As measured, unstrained AlRu (Pm-3m) has a band gap of 0 eV (metallic, no gap).
Task: estimate the DFT (PBE) result for B2 AlRu [#221] (under uniaxial strain of -1.2% in the [001] direction).
Answer: calculated band gap 0.00 eV

Task: estimate the DFT (PBE) result for Pb5Si2Sn [#8].
Answer: formation energy 0.31 eV/atom

Q: What does PET-OMat-S (machine-learned potential) give for ordered Ge0.5Si5.5C [#160]?
A: The elastic constant C44 is 55.55 GPa, the Poisson's ratio (Hill average) is 0.244, the Vickers hardness (empirical estimate) is 8.733 GPa, the longitudinal speed of sound in a polycrystal is 7.902 km/s, the transverse speed of sound in a polycrystal is 4.598 km/s and the elastic Debye temperature is 584.0 K.

Q: What does DFT (PBE) give for Heusler GeMnNi2 (under uniaxial strain of +1.5% in the [001] direction)?
A: The magnetic moment is 0.95 μB/atom.

Q: What does DFT (PBE) give for Sn5Si9 [R3m] (+2.4% uniaxial strain along [11-20], other dimensions held)?
A: The density of states within about 0.4 eV of the Fermi level is 0.069 states/eV per atom, the energy relative to the unstrained cell is 5.188 meV/atom and the uniaxial stress, positive in tension is 2.663 GPa.

Task: estimate the DFT (r2SCAN) result for ordered MnGa0.5Al0.5 [#47] (antiferromagnetic order between adjacent (010) planes).
Answer: magnetic moment 0.00 μB/atom

Q: What does revPBE give for a free-standing 2D crystal of BrIn?
A: The electron affinity is 2.48 eV.

Q: What does AM05 give for ordered ZnS0.6Se0.4 [#119]?
A: The calculated smallest direct gap is 1.696 eV.

As measured, RuAs2 (Pnnm) at ambient pressure has a volume of 16.61 Å³/atom (diffraction).
Task: estimate the MACE-MPA-0 (machine-learned potential) result for marcasite-type RuAs2 [Pnnm] (at 4 GPa).
Answer: volume 16.7 Å³/atom

Q: What does PBE+D3(BJ) give for Se3W [#127] (-0.75% isotropic strain within the (001) plane) (remark: doubtful: the gap is so narrow that the bands may be crossed or inverted)?
A: The calculated band gap is 0.07 eV.

Q: What does PET-OMAD-S (machine-learned potential) give for minium (O4Pb3) (uniaxially strained by +2% along [100], zero transverse strain)?
A: The energy relative to the unstrained cell is 0.852 meV/atom and the uniaxial stress, positive in tension is 0.718 GPa.

Task: estimate the GLLB-SC result for Be3HgS4 [#156].
Answer: electron effective mass 0.42 m_e

Q: What does rigid-ion Morse (force field) give for O6Si2Sn [#5]?
A: The volume is 14.8 Å³/atom.

Task: estimate the DFT (PBE) result for Ge2SiN4 [Fd-3m].
Answer: calculated band gap 1.74 eV

In experiments on Ru (P63/mmc), the volume is 13.55 Å³/atom (diffraction).
Task: estimate the r2SCAN+rVV10 result for fcc Ru.
Answer: volume 13.5 Å³/atom

Task: estimate the PBE+D3(BJ) result for ordered AlSe0.5S0.5 [#160] (-1.2% isotropic strain within the (0001) plane).
Answer: hole mass (harmonic mean over directions) 0.521 m_e, energy relative to the unstrained cell 2.756 meV/atom and mean in-plane stress, positive in tension -1.579 GPa

Q: What does PBE+D3(BJ) give for ordered SnS1.75Se0.25 [#156]?
A: The hole mass (harmonic mean over directions) is 0.527 m_e.

Q: What does DFT (r2SCAN) give for B2 CuZr (remark: doubtful)?
A: The density of states within about 0.2 eV of the Fermi level is 0.589 states/eV per atom and the largest spin moment on one atom is 0.395 μB.

Q: What does hybrid DFT (HSE06) give for Cl2CuLi [#166] (under an applied pressure of 9 GPa)?
A: The calculated smallest direct gap is 4.864 eV.

Task: estimate the GLLB-SC result for ordered Sn0.5Si0.5C [#156] (under uniaxial strain of +3% in the [1-100] direction).
Answer: hole mass (harmonic mean over directions) 0.457 m_e

In experiments on unstrained CuInSe2 (I-42d), the highest zone-centre phonon is 212 cm⁻¹ (unpolarised far-infrared reflectivity).
Task: estimate the optB88-vdW result for CuAu-ordered CuInSe2 (under uniaxial strain of +1% in the [001] direction) (remark: without LO-TO splitting).
Answer: highest zone-center phonon 201 cm-1

Task: estimate the PBE+U result for NiOSrTe [#63].
Answer: density of states within about 0.2 eV of the Fermi level 0.295 states/eV per atom

Q: What does DFT (PBE) give for N3NbTa5 [#8] (+2% isotropic strain within the (001) plane)?
A: The volume is 13.8 Å³/atom.

Measurements on SSn (Pnma) find a bulk modulus of 36.6 GPa (synchrotron powder XRD under pressure).
Task: estimate the DFT (PBEsol) result for SSn [#62].
Answer: bulk modulus 38 GPa